DFT results

At the rMGGAC level, Co2NbGe (space group Fm-3m, No. 225) shows a total magnetic moment per atom of 0.75 μB/atom. According to TM, Rh3Mn2Sb (space group P-3m1, No. 164) has a total magnetic moment per atom of 1.62 μB/atom. At the DFT (LDA) level, Pb3SnIn2Fe6 (space group Imm2, No. 44) (remark: not the ground state) shows a total magnetic moment per atom of 1.07 μB/atom. At the DFT-PBEsol level, TaV2C2 (space group C2/c, No. 15) (on the lattice of Zr2TaC2) shows a total magnetic moment per atom of 0.11 μB/atom. According to DFT (LDA), AlMn3 (space group P6_3/mmc, No. 194) (remark: not the ground state) has a total magnetic moment per atom of 0.21 μB/atom. At the optB86b-vdW level, Co2U (space group Fd-3m, No. 227) shows a total magnetic moment per atom of 0.23 μB/atom. According to PBEsol+SOC, Y6Co4AgAu (space group I4/mmm) has a total magnetic moment per atom of 0.12 μB/atom. At the SCAN+rVV10 level, PtIr3Rh4Mn4Si4 (space group P-43m, No. 215) shows a total magnetic moment per atom of 1.25 μB/atom. At the rVV10 level, VW3S6Se2 (space group P3m1, No. 156) (at 4 GPa) shows a total magnetic moment per atom of 0.07 μB/atom. According to HSE12s, CuPt4NiCo4 (space group Cm, No. 8) (at 3 GPa) has a total magnetic moment per atom of 1.09 μB/atom. According to DFT-PBEsol, Ni3Fe2Ge (space group P-3m1, No. 164) (at 3 GPa) has a total magnetic moment per atom of 0.95 μB/atom. At the DFT (r2SCAN) level, Co7Mn (space group Fm-3m, No. 225) (+1% biaxial strain in the (110) plane, other dimensions held) shows a total magnetic moment per atom of 1.94 μB/atom. According to N12, CoSb2O6 (space group P-31m, No. 162) has a total magnetic moment per atom of 0.33 μB/atom. At the B1WC level, MnNaCs2H6 (space group P-3m1, No. 164) (-1.5% biaxial strain in the (0001) plane) shows a total magnetic moment per atom of 0.20 μB/atom. According to hybrid DFT (HSE06), MoHfSe3Te (space group Pm, No. 6) has a total magnetic moment per atom of 0.35 μB/atom. According to DFT (r2SCAN), Rh4AgPt2Ru (space group R-3m, No. 166) has a total magnetic moment per atom of 0.62 μB/atom. According to DFT (r2SCAN), TiNiCa3O6 (space group R-3c, No. 167) (on the lattice of Ca3NiMnO6) has a total magnetic moment per atom of 0.18 μB/atom. At the DFT (r2SCAN) level, ScPtCo2 (space group P4/mmm) (spins up-up-down-down) (remark: doubtful: it relaxed to a cell whose proportions differ from the given one's by over 8%) shows a total magnetic moment per atom of 0.00 μB/atom. According to DFT (r2SCAN), CoK2RbF5 (space group P4/mbm, No. 127) has a total magnetic moment per atom of 0.33 μB/atom. At the hybrid DFT (HSE06) level, ZnFeSr2O6 (space group Fm-3m, No. 225) (at 9 GPa) shows a total magnetic moment per atom of 0.40 μB/atom. At the rev-vdW-DF2 level, PtNO2F6 (space group Cmmm, No. 65) (at 4 GPa) shows a total magnetic moment per atom of 0.10 μB/atom. According to DFT-PBEsol, Y2HoO4I (space group P4/mmm, No. 123) (on the lattice of HoBi2O4I) has a total magnetic moment per atom of 0.50 μB/atom. According to DFT-PBEsol, GaCo2Hf (space group Pm-3m, No. 221) has a total magnetic moment per atom of 0.28 μB/atom. In the lab, GaCo2Hf (Fm-3m) shows a saturation moment per atom of 0.15 μB. According to DFT-PBEsol, CoW2Ta (space group Fm-3m, No. 225) (remark: not the ground state) has a total magnetic moment per atom of 0.37 μB/atom.